DFT results

r2SCAN run on cubic scandium oxide finished: mean electron mass = 1.15 m_e
PBE+D3(BJ) run on zinc germanium nitride (ZnGeN2) (R-3m, #166) finished: mean electron mass = 0.40 m_e
LDA run on ZrTiN2O (Cc, #9), -1% biaxial strain in the (001) plane finished: mean electron mass = 1.23 m_e
LDA run on scandium aluminate (ScAlO3) (R3, #146), -1.5% biaxial strain in the (0001) plane, other dimensions held (remark: doubtful: the k-points may have missed a band edge, or a crossing of bands) finished: mean electron mass = 2.53 m_e
PBE run on ScGaAlN3 (P3m1, #156) finished: mean electron mass = 0.28 m_e
r2SCAN run on B2NP (R3m) finished: mean electron mass = 0.40 m_e
PBEsol run on Sr2ZrTiO6 (Fm-3m), +2% biaxial strain in the (111) plane, other dimensions held finished: mean electron mass = 0.59 m_e
rev-vdW-DF2 run on SnGeO2 (P4/nmm, #129), +1.6% biaxial strain in the (001) plane finished: mean electron mass = 0.29 m_e
LDA run on Sc2InGaO6 (R3, #146), -1.5% uniaxial strain along [1-100] finished: mean electron mass = 0.43 m_e
PBE run on SnSi6C7 (R3m, #160), +3% uniaxial strain along [11-20], other dimensions held finished: mean electron mass = 0.39 m_e
r2SCAN run on β-NaS (P63/mmc) finished: mean electron mass = 0.52 m_e
LDA run on MgSn2ZnO4 (P4/nmm, #129), at 2 GPa finished: mean electron mass = 0.42 m_e
LDA run on Mg2CdZn5O8 (Cm, #8), -1% biaxial strain in the (001) plane finished: mean electron mass = 0.21 m_e
PBE run on ScAl3N4 (Cm, #8) finished: mean electron mass = 0.32 m_e
GLLB-SC run on rubidium aluminate (RbAlO2) (Fd-3m, #227) finished: mean electron mass = 0.44 m_e
TPSS run on CdMgSTe (R3m, #160) finished: mean electron mass = 0.16 m_e
r²SCAN+rVV10 run on Hf3ZrS8 (P-3m1, #164), on the lattice of Hf3TiS8 finished: mean electron mass = 0.62 m_e
PBEsol run on SnSiO4 (I41md, #109) finished: mean electron mass = 0.28 m_e
r²SCAN+rVV10 run on WSe2, sheet, -0.5% biaxial strain in its plane finished: mean electron mass = 0.33 m_e
PBE run on Cs2TaNbO6 (P4/mmm, #123) finished: mean electron mass = 0.42 m_e
r2SCAN run on CaSrHfSnO6 (Pmmm) finished: mean electron mass = 0.35 m_e
SCAN run on Sn3N4 (I-43d) finished: mean electron mass = 0.09 m_e
r2SCAN run on Y2GeSiO7 (Cm, #8), +1.5% uniaxial strain along [001] finished: mean electron mass = 0.48 m_e
GFN1-xTB (tight binding) run on W3MoS8 (Pmm2), -1.5% biaxial strain in the (010) plane, other dimensions held finished: mean electron mass = 1.08 m_e
revTPSS run on YSiGeNbO8 (I-4m2) finished: mean electron mass = 2.39 m_e
PBEsol+D3(BJ) run on Cd2I3Cl (R-3m, #166), +1.6% biaxial strain in the (0001) plane, other dimensions held finished: mean electron mass = 0.47 m_e
PBE run on Hf2ZrTiO8 (I-42m), +0.8% uniaxial strain along [100] finished: mean electron mass = 2.72 m_e
PBE run on NaAg3Li4S4 (P-43m, #215) finished: mean electron mass = 0.20 m_e
LDA run on wurtzite zinc sulfide finished: mean electron mass = 0.18 m_e; vs experimental value: electron mass = 0.28 m_e (experimental value quoted from Madelung's 1992 compilation)
r2SCAN run on YSc2N3 (Cmcm, #63) finished: mean electron mass = 0.23 m_e
LDA run on LaTiNO2 (Pmma, #51), at 5 GPa finished: mean electron mass = 0.46 m_e
GFN1-xTB (tight binding) run on rutile titanium dioxide, +4.5% shear strain between [001] and [100] finished: mean electron mass = 1.14 m_e; vs experimental value: unstrained TiO2 (anatase, I41/amd): electron mass = 1 m_e (single crystal)